[PBEsol] TiNbAlC (P-6m2, no. 187), point defect Sn(Al) (next to 6 Al and 6 Ti), 12.5% Sn-doped: lattice constant a = 3.059 Å, lattice constant c = 13.83 Å, mean distance from the doped site to its 12 nearest neighbours = 2.973 Å, change in volume per atom = 0.811 %
[r2SCAN] MgBi₂O₆ (P4₂/mnm, no. 136): lattice constant a = 4.843 Å, lattice constant c = 9.760 Å, density = 7.809 g/cm³, mean distance to the nearest neighbour = 2.087 Å, shortest distance between two atoms = 2.079 Å [experimental value: a = 4.826, c = 9.719 Å (powder)]